| Compound | Symmetry | System | experimental value | Functional | Remark | Result |
|---|---|---|---|---|---|---|
| Co2GeSi | P2_1 | +2.4% strain along [001], no Poisson relaxation | - | PET-MAD-S 1.6+D3(BJ) (machine-learned potential) | - | E_strained − E_unstrained 5.889 meV/atom; uniaxial stress (tension positive) 6.725 GPa |
| RhCu | Pmma | +2.4% uniaxial strain along [010], other dimensions held | - | PBE | - | magnetization M 0.40 Bohr magnetons per atom |
| YNaAsBr | R3m | external pressure of 2 GPa | - | r2SCAN | - | V/N 25.7 Å^3/atom |
| Ba2LiScO4 | P4/mmm | - | - | WC | - | computed minimum direct band gap 1.955 eV |
| Sn2Cu3Ag3 | Pm | - | - | MACE-MPA-0 (machine-learned potential) | - | modulus of rigidity (Hill average) 21.10 GPa; VRH Young's modulus 58.25 GPa |
| Cd4SSe2Te | P3m1 | -1% biaxial strain parallel to (0001) | - | PBEsol | - | E_strained − E_unstrained 1.665 meV/atom; average of the two in-plane principal stresses (tension taken as positive) -0.794 GPa |
| FeNiB2 | Pmn21 | +1.5% uniaxial strain along [100], other dimensions held | - | LDA | doubtful | density of states within about 0.2 eV of the Fermi energy 0.348 states/eV per atom |
| ScInN2 | R-3m | - | - | PBE | - | E_form -0.81 eV atom⁻¹ |
| Mg2Zn3O5 | I-4m2 | +1.5% uniaxial strain along [001] | - | PBEsol | doubtful: the differences between the cells may be largely numerical noise or rounding | harmonic mean of the directional hole effective masses 0.867 m_e |
| GaIn2As2Sb | Imm2 | - | - | r2SCAN | - | unit-cell parameter a 4.330 Å; lattice parameter b 12.91 Å; lattice parameter c 6.130 Å; calculated density 5.535 g/cc; nearest-neighbor distance averaged over all atoms 2.556 Å |
| GaIn3N3As | P3m1 | - | - | r2SCAN | - | softest optical mode frequency at q = 0 (negative if unstable) 35.67 cm⁻¹ |
| TiTaSi2 | R-3m | - | - | PET-MAD-S 1.6 (machine-learned potential) | - | softest optical mode frequency at q = 0 (negative if unstable) 170.7 cm⁻¹ |
| WC-type MoC | - | +1% [0001] uniaxial strain | - | r2SCAN | - | V/N 10.4 Å^3/atom |
| NbVS4 | Cmmm | - | - | PBEsol | - | calculated density 4.129 g/cc; nearest-neighbor distance averaged over all atoms 2.331 Å; unit-cell parameter a 8.219 Å; lattice parameter b 8.281 Å; lattice parameter c 3.215 Å; mean distance d_avg of the 3 nearest atoms from the S site 2.369 Å |
| CaIrO3-type Ga2O3 | - | - | - | WC | doubtful: the pseudopotential, basis or grid may have caused an error | energy difference ΔE with respect to the C2/m phase 219.9 meV/atom |
| NbTaLiCsO6 | R3m | - | - | PBE | - | harmonic mean of the directional hole effective masses 1.663 m_e |
| Ag2Mg3S4 | P-43m | - | - | PBE+D3(BJ) | - | V/N 22.3 Å^3/atom |
| BiSbSeTe2 | P21/m | +0.8% biaxial strain in the (010) plane | - | SevenNet-0+D3(BJ) (machine-learned potential) | - | E_strained − E_unstrained 0.718 meV/atom; average of the two in-plane principal stresses (tension taken as positive) 0.452 GPa |
| wurtzite AlAs | P6_3mc | - | AlAs (F-43m): volume = 22.67 Å³/atom (diffraction) | LDA | - | V/N 22.3 Å^3/atom |
| In4Ag3 | I4/mmm | - | - | LDA | - | density of states within about 0.2 eV of the Fermi energy 0.324 states/eV per atom |
| VTaN2 | P-6m2 | -2.4% biaxial strain parallel to (10-10) | - | PET-MAD-S 1.6 (machine-learned potential) | - | V/N 9.4 Å^3/atom |
| PtTiSe4 | P-3m1 | +1% biaxial strain parallel to (0001) | - | rev-vdW-DF2 | - | computed bandgap energy 0.00 eV |
| TaCrN2 | P4/mmm | - | - | PBE | - | magnetization M 0.58 Bohr magnetons per atom |
| Nb2O5 | I4/mmm | external pressure of 7.5 GPa | Nb2O5 (phase not stated) at ambient pressure: density = 4.47 g/cm³ | PBEsol | - | unit-cell parameter a 5.190 Å; lattice parameter c 9.268 Å; calculated density 3.536 g/cc; nearest-neighbor distance averaged over all atoms 1.873 Å; mean distance d_avg of the 5 nearest atoms from the Nb site 1.885 Å |